K4Co3FeO8 (P-4); r2SCAN+U; density: 3.58 g/cm³; energy above competing phases: 13 meV/atom
AgBa₂NbO₆ (I4/m, tetragonal); HSE; theoretical band gap: 0.62 eV
Ca₂CdWO₆ (P3̄1c, trigonal); r2SCAN+U; density: 5.57 g/cm³; energy above competing phases: 81 meV/atom
NaEuZn₃O₅ (R3m, rhombohedral); r²SCAN; theoretical band gap: 0.24 eV
BeCN2 (Cm); r2SCAN+rVV10; density: 2.23 g/cm³; energy above competing phases: 26 meV/atom; cohesive energy: 5.84 eV/atom
CaPt4B (P6/mmm); r²SCAN; volume: 16.2 Å³/atom
SrNb₂V₂O₁₁ (Cm, monoclinic); HSE; theoretical least direct gap: 3.70 eV [experiment: band gap 2.01 eV (powder, UV-vis diffuse reflectance)]
Ca₃La₂W₂O₁₂ (R3̄, rhombohedral); GGA-PBE; density: 6.17 g/cm³; energy above competing phases: 39 meV/atom; cohesive energy: 6.48 eV/atom
BaCrO₄ (barium chromate(VI)) (I4₁/a, tetragonal); r²SCAN; mass that the first step gives off as O2: 5.3 %
Cs2LiBi (Cmcm); HSE; theoretical least direct gap: 1.14 eV
PbHgIn₂Se₄ (I422, tetragonal); HSEsol; theoretical band gap: 0.00 eV
YPd₄AuAl₂ (I4/mmm, tetragonal); r²SCAN; density: 9.89 g/cm³; energy above competing phases: -1 meV/atom; cohesive energy: 4.81 eV/atom; states at Fermi level: 0.21 per eV per atom